Calculated properties

1. zinc diarsenide [P4_32_12, no. 96]: DFT-PBEsol computed energy gap 1.0 eV [expt.: ZnAs2 (monoclinic, P21/c): band gap 1.05 eV (exciton optical spectroscopy)]
2. HgS3Zn2 [P3m1, no. 156], (11-20) slab, 5.8 Å thick: DFT-HSE06 computed energy gap 2.8 eV
3. AgAu2Zn [R-3m, no. 166], (11-20) slab, 8.6 Å thick: DFT-r2SCAN computed energy gap 0.0 eV
4. Ag2Pd7, (10-11) film, around 11 Å thick, {311} surface in the parent cubic setting, substitutional Cd on the outermost Ag sites: DFT-HSE06 computed energy gap 0.0 eV
5. CuNi2Te6 [C2/m, no. 12]: HSE06+D3(BJ) computed energy gap 0.0 eV
6. Cu4Cd2Si2Te5S3 [P1]: DFT (LDA) computed energy gap 0.2 eV
7. BaGa [I4/mmm, no. 139], (100) slab, 14.6 Å thick: DFT-HSE06 computed energy gap 0.0 eV
8. HfS6TiZr [Cm, no. 8], sheet, number of layers: 1: r2SCAN+D3(BJ) computed energy gap 0.9 eV
9. Ag2Al7La3 [R-3m, no. 166]: DFT-PBEsol computed energy gap 0.0 eV
10. Li2SrGeS4 [I-42m], (100) surface, 6.5 Å film: DFT-r2SCAN computed energy gap 3.3 eV [expt.: bulk Li2SrGeS4 (I-42m): band gap 3.75 eV (powder, optical absorption edge)]
11. Mg4O5V [I4/m, no. 87]: DFT-PBEsol (remark: not the ground state) computed energy gap 0.4 eV
12. Na2CdSiSe4 [I-4], (100) surface, 10.0 Å film: DFT-HSE06 computed energy gap 2.9 eV
13. AuCu3 [I4/mmm, no. 139], (100) slab, 5.6 Å thick: r2SCAN+SOC computed energy gap 0.0 eV [expt.: bulk AuCu3 (Fm-3m): band gap 0 eV (a metal, no gap)]
14. SrCdSbBr [C2/m]: r2SCAN0 computed energy gap 1.9 eV
15. CuHf5Zn4 [P4/mmm, no. 123], (101) slab, 9.5 Å thick: DFT-PBEsol computed energy gap 0.0 eV
16. CaGaPt2Si [P4/nmm, no. 129], (100) slab, 8.3 Å thick: HSE12s computed energy gap 0.0 eV